Calculated properties

DFT (r2SCAN) run on bcc Co finished: electronic DOS in a window of about ±0.2 eV centered on the Fermi energy = 0.904 states/eV per atom, ⟨vF⟩ = 5.069 10⁵ m/s, electron spin polarization in an energy window around EF = -73.07 %, largest local spin magnetic moment μ_spin = 2.106 Bohr magnetons; vs lab value: Co (Im-3m): ordered moment = 1.7 μB (film, for Co)